MnAl2O4 spinel (space group Fd-3m) by rigid-ion Morse (force field) → average volume per atom 9.8 A^3/atom
ordered In0.5Al1.5O3 (space group #6) by MACE-MPA-0 (machine-learned potential) → average volume per atom 11.2 A^3/atom
cupric oxide (space group #186) by DFT (LDA) → average volume per atom 10.8 A^3/atom; vs experimental value: CuO (C2/c): volume = 10.13 Å³/atom (diffraction)
Pd (space group Fm-3m) by SCAN → average volume per atom 14.8 A^3/atom; vs experimental value: volume = 14.75 Å³/atom (diffraction)
C2HfW (space group #187) by DFT-PBE → average volume per atom 13.3 A^3/atom
SiYb (space group #63), biaxially strained by +2% in the (100) plane by PET-OMat-S (machine-learned potential) → average volume per atom 21.1 A^3/atom
tetragonal tungsten disilicide by DFT-PBE → average volume per atom 13.7 A^3/atom; vs experimental value: volume = 13.48 Å³/atom (diffraction)
C2SiW (space group #156) by PET-OMat-S (machine-learned potential) → average volume per atom 11.7 A^3/atom
ordered Hg0.5Cd0.5Se (space group #156), P = 4 GPa by PBEsol+D3(BJ) → average volume per atom 26.1 A^3/atom
As2I2F11 (space group C2) by r2SCAN+D3(BJ) → average volume per atom 15.9 A^3/atom
AgAuBiPd (space group #166), P = 10 GPa by DFT (r2SCAN) → average volume per atom 17.9 A^3/atom
Pt2NiCuAl12 (space group P3m1), at 20 GPa by EAM (force field) → average volume per atom 13.5 A^3/atom